With rVV10, we obtain for TaWO₄ (tantalum tungsten oxide) (space group #187) (-1.5% biaxial strain parallel to (0001)) a density of states within about 0.2 eV of the Fermi level of 0.500 states/eV per atom and a mean in-plane stress, positive in tension of -9.444 GPa.
With LDA, we obtain for KYSn₂O₆ (potassium yttrium tin oxide) (space group #38) a volume of 12.7 Å³/atom.
Calculations on the Ti-Fe-Co compound TiFe₃Co₂ (space group #65) (-3% (010) biaxial strain, out-of-plane dimension fixed) with PBE (remark: doubtful) yield a density of states within about 0.2 eV of the Fermi level of 0.762 states/eV per atom, a spin polarisation near the Fermi level of -53.81 %, a largest spin moment on one atom of 2.315 μB, an energy relative to the unstrained cell of 30.51 meV/atom and a mean in-plane stress, positive in tension of -14.24 GPa.
As measured, PbS0.5Se0.5 (alloy, Fm-3m) at ambient pressure has a band gap of 0.33 eV (300 K). With PBE, we obtain for ordered PbS₀.₅Se₀.₅ (space group #123) (under 2 GPa pressure) a calculated smallest direct gap of 0.227 eV.
Calculations on MoCo₃GeSi₃ (space group #146) (under 6 GPa pressure) with LAK (remark: doubtful: the average over energy may be far from the value at the Fermi level itself, and can even change the other way) yield a density of states within about 0.2 eV of the Fermi level of 0.676 states/eV per atom.
Calculations on Co₃Sn₃Si (cobalt tin silicide) (space group #8) (+1% biaxial strain parallel to (001)) with r2SCAN yield a longest distance from Co to its first shell of neighbours of 2.990 Å and a strain normal to the (001) plane of -1.282 %.
Calculations on InGa₅As₅Sb (space group #156) (-1.2% biaxial strain parallel to (0001)) with LDA yield an energy relative to the unstrained cell of 3.488 meV/atom and a mean in-plane stress, positive in tension of -1.872 GPa.
Calculations on SrSc2TiO6 (space group R32) with MACE-MPA-0 (machine-learned potential) yield a lowest optical phonon at the zone centre (negative if imaginary) of -319.6 cm⁻¹.
With PBE, we obtain for a 2D sheet of bismuth trichloride a mean in-plane Young's modulus of the sheet of 7.38 N/m.
With PBE, we obtain for Sc₅GaN₆ (scandium gallium nitride) (space group #12) a hole mass (harmonic mean over directions) of 0.449 m_e.
With LDA, we obtain for ordered Mg₀.₂₅Cd₀.₇₅Te (space group #8) (-1.2% biaxial strain parallel to (010)) a volume of 33.1 Å³/atom.
Calculations on ordered Mg₀.₅Zn₀.₅O (space group #31) with PBE yield an electron effective mass of 0.26 m_e.